Calculations on TiZrHf2O8 (space group P-4m2, no. 115) (at a pressure of 1.5 GPa) with AM05+U yield a calculated energy gap of 2.67 eV.

With HSEsol, we obtain for ordered Sc0.75In0.25N (space group Pmmm, no. 47) a calculated energy gap of 1.74 eV.

With HSE06@PBE, we obtain for Na2K2PBr (space group P4mm, no. 99) a calculated energy gap of 0.86 eV.

Calculations on SiSn (space group C2/c) with PW91 yield a calculated energy gap of 0.19 eV.

Measurements on unstrained SiC (4H, P63mc) find a band gap of 3.28 eV (300 K). With PBE0@PBE, we obtain for 4H-silicon carbide ([1-100] axis strained uniaxially by +0.8%) a calculated energy gap of 3.80 eV.

With MS2, we obtain for Hf2LaKO6 (space group Pmm2, no. 25) a calculated energy gap of 3.86 eV.

Calculations on Zn3CdMg2Se6 (space group P3m1, no. 156) (biaxially strained by -0.5% in the (11-20) plane) with WC yield a calculated energy gap of 1.17 eV.

With HSE06, we obtain for Sc2InAlN4 (space group Pmmm) (at 20 GPa) a calculated energy gap of 1.91 eV.

As measured, unstrained ScNbO4 (monoclinic wolframite-type, P2/c) has a band gap of 4.8 eV (powder, UV-vis diffuse reflectance). Calculations on ScNbO4 (space group P21) (on the lattice of AlNbO4) with HSE06 yield a calculated energy gap of 4.38 eV.

With PW91, we obtain for CsInOS (space group Pmm2) (at 4.5 GPa) a calculated energy gap of 0.45 eV.

Calculations on Zr2Li4SiGeO10 (space group P-4m2, no. 115) with mBJ yield a calculated energy gap of 5.76 eV.

Calculations on Nb3Ru2N5 (space group R-3m, no. 166) with r2SCAN yield a calculated energy gap of 0.00 eV.

Calculations on AlB7N8 (space group Cm, no. 8) with LDA yield a calculated energy gap of 1.71 eV.

Calculations on CuPt-ordered InP0.5As0.5 (biaxially strained by -1% in the (0001) plane) with PBEsol (remark: doubtful: the gap is so narrow that the bands may be crossed or inverted) yield a calculated energy gap of 0.06 eV.

With HSE06, we obtain for Ga2In2PAs2Sb (space group Pmm2, no. 25) ([001] axis strained uniaxially by +0.8%) a calculated energy gap of 0.60 eV.

Calculations on ordered MoS0.5Te1.5 (space group P3m1, no. 156) (ordered P3m1 structure with 14% unlike-atom pairs) with rev-vdW-DF2 yield a calculated energy gap of 0.23 eV.

Calculations on Mo2W (space group Fmmm, no. 69) ([010] axis strained uniaxially by +2%) with PBE yield a calculated energy gap of 0.00 eV.

With HSE06, we obtain for SnZnSi2O7 (space group C2, no. 5) a calculated energy gap of 5.02 eV.

With HSE06@PBE, we obtain for Sb2Se2Te (space group R-3m, no. 166) (biaxially strained by +2% in the (0001) plane) a calculated energy gap of 0.42 eV.

With PBEsol, we obtain for ordered Sn0.5Ge0.5Se (space group R-3m, no. 166) ([11-20] axis strained uniaxially by +3.6%) a calculated energy gap of 0.00 eV.

Calculations on a sheet of MoSTe with PBEsol yield a calculated energy gap of 1.17 eV.

Calculations on SnBaCO (space group P3m1, no. 156) with PW91 yield a calculated energy gap of 0.00 eV.

Calculations on BaMg2Bi2 (space group P-3m1) (-1.5% biaxial strain in the (0001) plane) with r2SCAN+rVV10 yield a calculated energy gap of 0.98 eV.

With PBE, we obtain for ordered Sn0.5Si0.5O2 (space group F-43m, no. 216) a calculated energy gap of 2.65 eV.

With r2SCAN, we obtain for BiFeO3 (bismuth ferrite) (space group R3m, no. 160) (at a pressure of 8 GPa) a calculated energy gap of 0.00 eV.

Calculations on WSnO5 (space group Cc, no. 9) (-3% [010] uniaxial strain, lateral dimensions fixed) with TPSS yield a calculated energy gap of 1.55 eV.

With PBE+rVV10L, we obtain for ZnNi2Mn (space group Pmmm, no. 47) ([010]–[100] shear strain: +3%) a calculated energy gap of 0.00 eV.

Calculations on SnGe3Te4 (space group C2/m) (-3.6% uniaxial strain along [100]) with r2SCAN yield a calculated energy gap of 0.00 eV.

Calculations on NbW3S8 (space group P-6m2) (+1.2% biaxial strain in the (0001) plane) with PBE+D3(BJ) yield a calculated energy gap of 0.00 eV.

Measurements on unstrained AgO (P21/c) find a band gap of 1.1 eV (upper end of a quoted experimental range). With mBJ, we obtain for monoclinic silver(I,III) oxide (+1.6% biaxial strain parallel to (001), zero out-of-plane strain) (remark: doubtful: the k-points may have missed a band edge, or a crossing of bands) a calculated energy gap of 0.33 eV.

Experimentally, unstrained BaZr0.5Sn0.5O3 (alloy, Pm-3m) has a band gap of 4.2 eV (UV-vis diffuse reflectance at room temperature). Calculations on SnZrBa2O6 (space group P4/mmm, no. 123) (biaxially strained by +0.5% in the (001) plane) with PBE yield a calculated energy gap of 2.32 eV.

Calculations on Cd3SeTe2 (space group P-3m1) (at 3 GPa) with PW91 yield a calculated energy gap of 0.00 eV.